DFT results

- tetragonal LaRhGa5 in P4/mmm, #123, Zn(Ga) center (12-fold site), substituted fraction x = 1/20: HSE12s density of states within about 0.4 eV of the Fermi level 0.261 states/eV per atom
- Sr3CaS4 in P4/mmm: AM05 (remark: doubtful) mean electron mass 0.40 electron masses
- rhombohedral Sc2GeN in R-3m, #166, neutral V(Ge) center, supercell size: 28 atoms, reference: pure elements: r2SCAN defect formation energy 1.88 eV
- orthorhombic Cd6SSe5 in Cmmm, #65, neutral H(i) center, supercell size: 24 atoms, reference: pure elements: LAK (remark: doubtful: it includes the strain energy of another functional's geometry) defect formation energy 0.97 eV
- monoclinic ordered Hf0.5Zr0.5Se0.75S0.25Te in Cm, #8: rev-vdW-DF2 density of states within about 0.4 eV of the Fermi level 0.287 states/eV per atom, energy of mixing from HfZrSe2Te2 and HfZrS2Te2 in the P-3m1 structure 0.044 meV/atom
- rhombohedral SnGe3Si3 in R3m, #160: r2SCAN elastic constant C33 163.8 GPa, elastic constant C44 46.65 GPa, Poisson's ratio (Hill average) 0.220, Vickers hardness (empirical estimate) 7.656 GPa
- tetragonal ordered HgSe0.125Te0.875 in P-42m, #111: N12 elastic constant C33 48.65 GPa, elastic constant C44 20.61 GPa, Poisson's ratio (Hill average) 0.335
- CoNi4 in I4/m, (101) surface, 8.8 Å film: HSE06 net moment 1.12 μB per atom
- AuCoF6 in P-1, sheet, 3 layers: rMS-RPBEl largest spin moment on one atom 3.085 μB
- tetragonal PbGe3 in I-42d, #122: PBEsol energy of formation 0.16 eV per atom
- orthorhombic ordered Mo0.5W2.5Nb in Cmcm, #63: PET-OMat-S (machine-learned potential) volume 16.6 Å³ per atom
- trigonal CsHgBiF6 in P312, #149: PBE0 computed widest gap near the Fermi level 5.688 eV, computed gap between filled and empty levels 5.688 eV
- hexagonal Cu3Sn2Bi in P6_3/mmc, #194: MACE-MPA-0 (machine-learned potential) lowest optical phonon at the zone centre (negative if imaginary) 33.83 cm⁻¹
- tetragonal Rh2Pd in I4/mmm, #139, (100) facet, 6.7 Å thick layer: HSE06 (remark: doubtful: it includes the strain energy of another functional's geometry) surface energy 2.20 J/m²
- monoclinic ScAgV2O7 in C2, #5: DD-PBE0 computed widest gap near the Fermi level 3.584 eV, computed gap between filled and empty levels 3.584 eV
- Li5HF4 in R-3m, S substituting for F (site 1 of 2), 1 in 16: HSE06 computed widest gap near the Fermi level 4.716 eV, computed gap between filled and empty levels 0.000 eV, net spin moment of the cell 1 μB, largest spin moment on one atom 0.439 μB
- CdZn5SeTe5 in P3m1, Sb substituting for Se, 1 in 4: r2SCAN (remark: doubtful: the moment doesn't fit the electron count, so bands are partly filled on this k-mesh) net spin moment of the cell 0.778 μB, largest spin moment on one atom 0.183 μB
- orthorhombic RbBeCl3 in Cmc2_1, #36: WC computed smallest direct gap 5.376 eV
- monoclinic CaBi2O4 in C2/m, #12, (001) facet, 12.2 Å thick layer: HSE06 ionization potential 6.27 eV
- Zn4Se3Te in Pmm2, I substituting for Te, 1 in 4: PET-OMat-S+D3(BJ) (machine-learned potential) substitution energy -0.09 eV
- rhombohedral La2RuZn3 in R-3m, #166, neutral La(Ru) center, supercell size: 24 atoms, reference: pure elements: r2SCAN defect formation energy 1.00 eV
- orthorhombic CsZnCd3PAs2 in Fmmm, #69: N12 volume 25.4 Å³ per atom
- orthorhombic AgCuNiSn in Ama2, #40, (010) facet, 13.4 Å thick layer: PBEsol density of states within about 0.2 eV of the Fermi level 0.490 states/eV per atom
- trigonal Ti6NO in P-31c, #163, (10-11) facet, 8.0 Å thick layer: LDA computed band gap 0.00 eV
- FeAsTe in P21/c: N12-SX computed band gap 1.48 eV
- hexagonal magnesium sulphide in P6_3mc, #186: r2SCAN lattice constant a 4.004 Å, lattice constant c 19.51 Å
- tetragonal Ru2AlSi in P4/mmm, #123, Fe(Ru) center, substituted fraction x = 1/16: PBEsol density of states within about 0.4 eV of the Fermi level 0.480 states/eV per atom
- monoclinic BaGeAs2O8 in C2/m, #12, neutral V(O) center (site 1 of 3), 36-atom simulation cell: HSE06 computed widest gap near the Fermi level 3.882 eV, computed gap between filled and empty levels 3.882 eV
- cubic ordered RuGe0.5Si0.5 in Fm-3m, #225: TM computed band gap 0.00 eV [observed: RuGe0.5Si0.5 (alloy, P213): band gap = 0.2 eV (electrical transport)]
- cubic WAl12 in Im-3, #204, Sn(Al) center, substituted fraction x = 1/24: PET-OMat-S (machine-learned potential) substitution energy 0.64 eV
- half-Heusler ScNiSb, (110) facet, 6.4 Å thick layer: PBEsol surface energy 1.60 J/m²
- Sc6Zn5Sn in Cmmm, (010) surface, 14.2 Å film: HSEsol density of states within about 0.2 eV of the Fermi level 0.766 states/eV per atom